DFT results

Au1 Co2 Sn1 (space group Pmmm), under +1% of biaxial strain in the (100) plane ({110} on the underlying tetragonal axes) / PBEsol+DMFT / maximum long-time d-shell magnetic moment in the paramagnetic phase 0.618 Bohr magnetons / largest equal-time local magnetic moment of any d shell 1.499 Bohr magnetons
Ag1 Cu2 O4 (space group C2/c), fluorine substitutional on oxygen (F<sub>O</sub>), 1 in 16 / DFT-PBEsol / energy of substitution -1.09 eV
Ti3Pt2Si3 (space group Cmcm), Nb substituting for Ti (15-fold site), 1 in 18 / DFT-r2SCAN / cell length a 3.812 Å / unit cell dimension b 10.07 Å / c-axis lattice parameter 12.55 Å / average distance from the dopant site to its 15 nearest neighbors 3.013 Å / lattice volume change on a per-atom basis 0.120 %
Na1 Po1 Se2 (space group I4<sub>1</sub>/amd), (101) face, 5.3 Å film / DFT (LDA) / electronic density of states near the Fermi level (within about 0.2 eV) 0.418 states/eV per atom
Nb2 Pd1 S3 Se3 (space group Cm), nanosheet, 2 layers / r2SCAN+D3(BJ) / calculated band gap 0.00 eV
Al6 Cu7 (space group R-3m), (10-11) face, 4.1 Å film / DFT-PBEsol / calculated band gap 0.00 eV
In5AlAs3Sb3 (space group P3m1) / HSEsol / calculated electronic gap between occupied and empty levels 0.000 eV
PdFeCl4 (space group I-4), Cr substituting for Fe, 1 in 4 / DFT-r2SCAN / energy of substitution 0.09 eV
Nb2 Si6 Ti1 (space group C222), (001) face, 19.7 Å film / DFT-PBEsol / calculated band gap 0.00 eV
Ge6 S2 Se3 Te1 (space group P1) / DFT-PBEsol / formation enthalpy -0.23 eV/atom
Al6 Ru1 Si2 (space group P-62m), (10-10) face, 5.8 Å film / WC (remark: doubtful: it includes the strain energy of another functional's geometry) / surface energy per unit area 1.14 J/m2
ordered CaMg<sub>1.5</sub>Zn<sub>0.5</sub> (space group R-3m), neutral antisite zinc on the magnesium sublattice (Zn<sub>Mg</sub>), 24-atom cell, from the pure elements / BEEF-vdW (remark: doubtful: it includes the strain energy of another functional's geometry) / E<sub>form</sub> -0.24 eV
Bi1 Ge1 Sb1 Te4 (space group P2), neutral antisite antimony on the germanium sublattice (Sb<sub>Ge</sub>) (6-fold site), 28-atom cell, from the pure elements / MACE-MPA-0 (machine-learned potential) / E<sub>form</sub> -0.01 eV
cubic Nb<sub>3</sub>Sn, antimony substitutional on niobium (Sb<sub>Nb</sub>), 1 in 24 / r2SCAN+SOC (remark: doubtful: it includes the strain energy of another functional's geometry) / energy of substitution 0.45 eV
ordered In<sub>0.75</sub>Ga<sub>0.25</sub>P<sub>0.25</sub>As<sub>0.75</sub> (space group P1), germanium substitutional on arsenic (Ge<sub>As</sub>) (next to 4 In), 1 in 12 / DFT-HSE06 / calculated largest energy gap near the Fermi level 0.417 eV / calculated electronic gap between occupied and empty levels 0.000 eV
α-As<sub>2</sub>Te<sub>3</sub> (space group C2/m) / r2SCAN+rVV10 / cell length a 14.64 Å / unit cell dimension b 4.021 Å / c-axis lattice parameter 9.998 Å [expt.: a = 14.342, b = 4.016, c = 9.89 Å (300 K, powder X-ray diffraction, on the paper's own axes)]
Hf2TiSiC4 (space group P3m1) / DFT-HSE06 / formation enthalpy -0.20 eV/atom
Ba3La4O9 (space group R3), S substituting for O (site 3 of 3), 1 in 18 / r2SCAN+D3(BJ)-ATM (remark: doubtful: it includes the strain energy of another functional's geometry) / energy of substitution 1.57 eV
As6 Mo1 Ta1 W2 (space group Cm), neutral antisite tantalum on the arsenic sublattice (Ta<sub>As</sub>) (next to 1 As, 1 Mo, 2 Ta and 1 W), 30-atom cell, from the pure elements / DFT-HSE06 (remark: doubtful: it includes the strain energy of another functional's geometry) / E<sub>form</sub> 1.86 eV
La4Sn2O (space group I4/mmm) / DFT (LDA) (remark: doubtful: it includes the strain energy of another functional's geometry) / formation enthalpy -1.36 eV/atom
Ga1 Sn1 Te1 (space group R-3m), nanosheet, 1 layer / rVV10 / calculated band gap 0.00 eV
Mg4 Ni1 Rh1 (space group I422) / HSEsol / electronic density of states near the Fermi level (within about 0.4 eV) 0.324 states/eV per atom
BaCdAsF (space group P4/nmm), (100) surface, 13.1 Å film / DFT-r2SCAN (remark: doubtful: it includes the strain energy of another functional's geometry) / surface energy per unit area 0.70 J/m2
Ga2 Ge1 Se1 (space group I-42d), (110) face, 10.1 Å film / DFT-r2SCAN / surface energy per unit area 0.64 J/m2
H1 Lu1 Te1 (space group P-6m2) / DFT-PBEsol / second-order elastic constant C<sub>13</sub> 43.71 GPa / second-order elastic constant C<sub>33</sub> 161.7 GPa / second-order elastic constant C<sub>44</sub> 74.73 GPa / isotropic Poisson ratio (VRH) 0.189 / v<sub>L</sub> (polycrystal) 4.136 km/s / polycrystalline transverse sound velocity 2.562 km/s
As4 W5, film, in (110) orientation,, about 14 Å thick, with Bi for the outermost As / DFT-r2SCAN / electronic density of states near the Fermi level (within about 0.2 eV) 0.476 states/eV per atom
D022 TaAl<sub>3</sub> (space group I4/mmm), magnesium substitutional on aluminum (Mg<sub>Al</sub>) (site 1 of 2), 1 in 27 / PET-MAD-S 1.6 (machine-learned potential) / energy of substitution 0.88 eV
RbNa4I5 (space group C2/m), (110) surface, 8.8 Å film / DFT-PBEsol / calculated smallest direct gap 3.444 eV
Bi4 Ni1 (space group P4/nbm), (100) face, 13.0 Å film / SG4 (remark: doubtful: it includes the strain energy of another functional's geometry) / surface energy per unit area 0.54 J/m2
Hf2 N4 Nb1 Ti1 (space group I-4m2), (100) face, 11.0 Å film / DFT-PBEsol / vacuum work function 2.67 eV
ZrAuGa, (11-20) film, about 9 Å thick, with Ag for the outermost Au / DFT-r2SCAN / electronic density of states near the Fermi level (within about 0.2 eV) 0.865 states/eV per atom
Cl3 N3 Ti1 (space group P-1), sulfur substitutional on chlorine (S<sub>Cl</sub>) (site 2 of 3), 1 in 12 / rVV10 / energy of substitution 2.49 eV